Computed values

Q: What does PET-OMat-S (machine-learned potential) give for Mn2SnTe4 (Cmmm, orthorhombic) (remark: not the ground state; without LO-TO splitting)?
A: The highest Γ-point phonon frequency is 172 1/cm.

Task: estimate the DFT-HSE06 result for Ta2Co3Ru3 (Fmmm).
Answer: compression modulus 290 GPa

Task: estimate the DFT-r2SCAN result for PdRhIn2 (P4/mmm, tetragonal).
Answer: density of states within about 0.2 eV of the Fermi energy 0.467 states/eV per atom, average electron speed at the Fermi level 5.689 10⁵ m/s, Drude plasma energy ħω_p averaged over directions 5.964 eV, intraband plasma frequency ωp (E ∥ ab) 5.366 eV, Drude plasma frequency for light polarized along c 7.008 eV and direction-averaged ρλ 11.22 10⁻¹⁶ Ω m²

Q: What does DFT (LDA) give for MgCdTe2 (Cm, monoclinic)?
A: The mean atomic volume is 33.3 Å^3/atom.

Q: What does PBEsol+SOC give for Ba2CrVSO5 (I4mm, tetragonal) (remark: not the ground state)?
A: The magnetization M is 0.30 μB per atom.

Task: estimate the DFT-HSE06 result for AuZnGaSe3 (Cm, monoclinic).
Answer: theoretical bandgap energy 0.43 eV

Task: estimate the DFT-PBEsol result for Rh3NiAl4 (P4/mmm).
Answer: formation enthalpy -0.97 eV per atom

Task: estimate the PET-OMAD-S (machine-learned potential) result for tetragonal LaVO4 (I41/amd).
Answer: compression modulus 60 GPa
When LaVO4 (I41/amd) is measured, the bulk modulus is 93 GPa (nanostructure, high-pressure XRD).

Task: estimate the BEEF-vdW result for Cd2SnSiAs4 (I-42m, tetragonal) (ε_[100] = +2.4%, uniaxial).
Answer: mean atomic volume 27.8 Å^3/atom

Q: What does rMS-RPBEl give for In2GaAlSb3P (Cm, monoclinic)?
A: The formation enthalpy is -0.14 eV per atom.

Q: What does DFT (LDA) give for CsRbCd2P2 (P4mm, tetragonal) (biaxial ε∥ = -1.6%, (001) plane)?
A: The mean atomic volume is 26.1 Å^3/atom.

Task: estimate the DFT-PBEsol result for Ag3SeF (R3) (remark: doubtful).
Answer: average ε∞ 9.736 and long-wavelength refractive index n∞ averaged over polarisation directions 3.120

Q: What does DFT-PBEsol give for ZrAgInAl (Pmmm, orthorhombic) (fixed ZrZnInAl cell)?
A: The electron-phonon coupling constant λ is 0.205 and the electron mean free path at 300 K is 14.27 nm.

Task: estimate the RPA@PBEsol result for Co2Zn2Ge (P-3m1, trigonal) (remark: doubtful: it includes the strain energy of another functional's geometry).
Answer: formation enthalpy -0.02 eV per atom

Q: What does DFT-r2SCAN give for thortveitite-type In2Ge2O7 (biaxial ε∥ = +1.5%, (001) plane)?
A: The longest center-to-vertex distance in the In coordination polyhedron is 2.260 Å and the strain component in the direction normal to (001) is -1.588 %.

Task: estimate the mBEEF result for ZrSiO4 (F-43m, cubic) (fixed TiSiO4 cell).
Answer: theoretical bandgap energy 5.19 eV
When unstrained ZrSiO4 (I41/amd) is measured, the band gap is 7.1 eV (estimate from synchrotron-excited luminescence spectra).

Q: What does DFT-r2SCAN give for Sc2Ga3N5 (Imm2, orthorhombic)?
A: The lowest optical-branch frequency at the BZ center (negative for an imaginary mode) is 119.2 1/cm, the average ε∞ is 5.918 and the long-wavelength refractive index n∞ averaged over polarisation directions is 2.433.

Task: estimate the PET-OMat-S (machine-learned potential) result for Ta2WTi2C5 (P3m1, trigonal) (remark: without LO-TO splitting).
Answer: highest Γ-point phonon frequency 695 1/cm

Q: What does rVV10 give for GeBiTe3 (R-3, rhombohedral) (ε_[1-100] = +3%, uniaxial) (remark: without LO-TO splitting)?
A: The highest Γ-point phonon frequency is 264 1/cm.

Task: estimate the DFT-PBEsol result for Mg2Zn3Se3Te2 (R3m, rhombohedral).
Answer: electron band mass 0.11 m0

Task: estimate the r2SCAN+D3(BJ) result for Ag2GaBSeS3 (P1, triclinic).
Answer: electron band mass 0.21 m0

Task: estimate the vdW-DF2 result for IrNiSb (P4/nmm, tetragonal).
Answer: density of states within about 0.2 eV of the Fermi energy 0.327 states/eV per atom

Q: What does DFT-r2SCAN give for Ti5Mo (Cmmm)?
A: The crystal density is 5.489 g/cm³, the mean nearest-neighbour (NN) spacing is 2.687 Å, the unit-cell edge length a is 4.572 Å, the b-axis lattice constant is 14.07 Å, the c-axis length is 3.154 Å and the mean first-shell distance ⟨R⟩ for the Ti site is 2.927 Å.

Task: estimate the DFT-r2SCAN result for PbSnSSe (R-3m, rhombohedral) (biaxial ε∥ = -1%, (0001) plane) (remark: without LO-TO splitting).
Answer: highest Γ-point phonon frequency 228 1/cm